SevenNet-l3i5 (machine-learned potential) gives magnesium ditantalate (#136) an atomic volume of 11.8 Å³/atom. Experimentally, MgTa2O6 (P42/mnm) has a volume of 11.38 Å³/atom (diffraction).

GGA-PBE predicts that InAl3Cd2O8 (#166) has an atomic volume of 11.7 Å³/atom.

PBE+D3(BJ) gives TaHfSe4 (#10) an atomic volume of 22.4 Å³/atom.

MACE-MPA-0 (machine-learned potential) gives scheelite-type barium tungsten oxide (#88) an atomic volume of 17.6 Å³/atom.

GGA-PBE gives Al4InYN6 (#8) an atomic volume of 12.4 Å³/atom.

PW91 predicts that HgCd2BeSe4 (#6) has an atomic volume of 26.5 Å³/atom.

GGA-PBE gives body-centered cubic elemental potassium an atomic volume of 72.0 Å³/atom. In experiments on it, the volume is 75.62 Å³/atom (diffraction).

PET-OMAD-S (machine-learned potential) predicts that Ga2Al3As4Sb (R3m) has an atomic volume of 24.0 Å³/atom.

GGA-PBEsol gives HfGeSi4N8 (#1) an atomic volume of 10.6 Å³/atom.

PET-OMat-S+D3(BJ) (machine-learned potential) gives Zn3Mg3Hg2S4Se4 (#1) an atomic volume of 23.6 Å³/atom.

vdW-DF2 gives ZrTiO4 (#119) an atomic volume of 13.7 Å³/atom.

CHGNet 0.3.0+D3(BJ) (machine-learned potential) gives rock-salt gallium mononitride an atomic volume of 9.6 Å³/atom. In the lab, GaN (P63mc) shows a volume of 11.52 Å³/atom (diffraction).

GGA-PBE gives wurtzite copper monochloride (#186) an atomic volume of 19.9 Å³/atom. Experimentally, it has a volume of 21.25 Å³/atom (diffraction).

r²SCAN predicts that Li2RhPtGa4 (R-3m) has an atomic volume of 13.9 Å³/atom.

PET-MAD-S 1.6 (machine-learned potential) predicts that CuAuLi4Sb2 (#160) has an atomic volume of 16.6 Å³/atom.

LDA predicts that ZnCd3Se3S (#6) has an atomic volume of 25.2 Å³/atom.

GGA-PBEsol predicts that CdPb4STe4 (#160) has an atomic volume of 30.3 Å³/atom.

MACE-MPA-0 (machine-learned potential) predicts that RhHfSi (#189) has an atomic volume of 15.9 Å³/atom.

r²SCAN gives Sn3Ge3Si2 (Fmm2) an atomic volume of 26.4 Å³/atom.

GGA-PBEsol gives La2B4O8BrCl (P1) an atomic volume of 13.5 Å³/atom.

PBE+D3 predicts that rhombohedral diindium trioxide has an atomic volume of 13.3 Å³/atom. In the lab, In2O3 (R-3c) shows a volume of 12.61 Å³/atom (diffraction).

WC gives SnSiGe2 (R3m) an atomic volume of 25.4 Å³/atom.

MACE-MPA-0 (machine-learned potential) predicts that titanium monosilicide (#65) has an atomic volume of 14.4 Å³/atom.

rVV10 predicts that boron nitride (#187) has an atomic volume of 9.1 Å³/atom. When BN (F-43m) is measured, the volume is 5.91 Å³/atom (diffraction).

PBE+D3(BJ) gives GaS (P-6m2) an atomic volume of 21.7 Å³/atom. In the lab, GaS (P63/mmc) shows a volume of 21.57 Å³/atom (diffraction).

GGA-PBE gives ScKRb2H6 (#225) an atomic volume of 19.3 Å³/atom.

r²SCAN gives InN (F-43m) an atomic volume of 15.7 Å³/atom. Experimentally, InN (P63mc) has a volume of 15.39 Å³/atom (diffraction).

r²SCAN gives zinc-blende germanium carbide (#216) an atomic volume of 12.1 Å³/atom.

GGA-PBEsol predicts that HfSiO4 (I41md) has an atomic volume of 10.1 Å³/atom. Experiment gives HfSiO4 (I41/amd) a volume of 10.73 Å³/atom (diffraction).

optB88-vdW predicts that MoWSe3S (#156) has an atomic volume of 20.6 Å³/atom.

GGA-PBEsol gives NaCl-type barium monosulfide an atomic volume of 31.7 Å³/atom. Experimentally, BaS (Fm-3m) has a volume of 32.58 Å³/atom (diffraction).

PET-MAD-S 1.6 (machine-learned potential) predicts that ε-Bi2O3 (Pccn) has an atomic volume of 17.9 Å³/atom. As measured, it has a volume of 17.62 Å³/atom (293 K, diffraction).